Calculated properties

Formula  Symmetry  System  Method  Atomic volume [Å³/atom]  expt.
Cu₃Ti  Fm3̄m, cubic  -  DFT (PBEsol)  12.4  -
Sn3S4Se2  C2/m  -  rVV10  24.9  -
Zr₂SSe₂Te  Pm, monoclinic  -  rVV10  27.1  -
LaTiPd2Zn  I-4m2  -  DFT (PBEsol)  19.2  -
BaP  C2/m  -  PET-OMat-S (machine-learned potential)  31.6  -
Mg₃V₂O₈  Cmce, orthorhombic  uniaxially strained by +1.2% along [001]  PET-MAD-S 1.6 (machine-learned potential)  11.1  -
Ti₂Al₅  C2/m, monoclinic  -  HSE06 hybrid DFT  15.9  -
delta-GaSe  P63mc  -1% uniaxial strain along [11-20]  PBEsol+D3  23.6  unstrained GaSe (P63mc): volume = 24.41 Å³/atom (diffraction)